DFT results

crystal, symmetry, system, functional, remark, result, observed
pyrite-type RuO2, -, -, HSE, -, electronic DOS in a window of about ±0.4 eV centered on the Fermi energy 0.280 states/eV per atom, -
MoSSe, "R3m, #160", "nanosheet, 1 layer thick", HSE06+D3, -, calculated bandgap energy 2.18 eV, "MoSSe (P3m1): optical gap = 1.68 eV (film, 1 layer, photoluminescence)"
AlNbC2 (11-20) surface, "R-3m, #166", 9.3 Å thick layer, r²SCAN, -, electronic DOS in a window of about ±0.2 eV centered on the Fermi energy 0.217 states/eV per atom, -
ScZrZn3, Cmcm, -, PET-OMat-S (machine-learned potential), -, Hill shear modulus 45.78 GPa; modulus of elasticity (Hill average) 117.1 GPa; Poisson's ratio from the Hill-averaged bulk and shear moduli 0.279; polycrystalline P-wave velocity 4.955 km s⁻¹; S-wave velocity of the polycrystalline material 2.744 km s⁻¹; Debye temperature (elastic) 346.3 K, -
RuCoNi2 (10-10) surface, "R-3m, #166", 5.9 Å thick layer, optPBE-vdW, -, magnetic moment per atom 0.73 μB/atom, -
NbAu2, I4/mmm, "neutral Au vacancy, 27-atom cell", HSE, -, electronic DOS in a window of about ±0.4 eV centered on the Fermi energy 0.601 states/eV per atom, -
Zn2VO4, C2/m, "(100) surface, 5.1 Å film", HSE, -, calculated bandgap energy 3.10 eV, -
Sr2CoO2Br2, "I4/mmm, #139", "nitrogen-on-oxygen substitution, sublattice concentration 1/10", rVV10, -, ΔE_sub 3.33 eV, -
Ba4Mg3Ag, "P4/mmm, #123", "lead-on-magnesium substitution (14-fold site), sublattice concentration 1/12", r²SCAN, -, lattice parameter a 4.236 Å; cell length c 17.65 Å; mean dopant-site bond length (CN = 14) 3.965 Å; relative variation of the volume per atom -0.599 %, -
ZrNbMn4, "F-43m, #216", "neutral niobium antisite on the manganese site, supercell of 24 atoms", GGA-PBEsol, -, electronic DOS in a window of about ±0.4 eV centered on the Fermi energy 1.295 states/eV per atom; spin polarization near E_F 11.27 %; total spin moment per cell 9.135 Bohr magnetons; highest spin moment of any atom 0.813 Bohr magnetons, -
CoNiSi (110) surface, "Pnma, #62", 5.9 Å thick layer, vdW-DF-cx, doubtful: it includes the strain energy of another functional's geometry, surface energy 2.96 J m-2, -
RhSbS (001) surface, "P2_13, #198", 12.0 Å thick layer, r2SCAN+rVV10, -, valence band maximum below the vacuum level 5.06 eV, -
Yb2Ni4As3P, Amm2, -, r²SCAN, -, mass per unit volume 9.046 g/cc; average nearest-neighbor distance 2.421 Å; lattice parameter a 5.639 Å; unit-cell parameter b 5.604 Å; cell length c 9.720 Å; mean P–neighbor distance (5 nearest neighbors) 2.257 Å, -
2H-YCuO2, -, "scandium-on-yttrium substitution, sublattice concentration 1/8", HSE, -, calculated largest E_g near the Fermi energy 3.903 eV; calculated occupied-unoccupied gap 3.903 eV, undoped YCuO2 (phase not stated): optical gap = 3.5 eV
SrZn2Sn2, P21/m, "(010) surface, 4.5 Å film", r²SCAN, -, workfunction 3.61 eV, -
Al2SeSTe, "Cc, #9", -, HSE, -, atomic volume 27.2 A^3/atom, -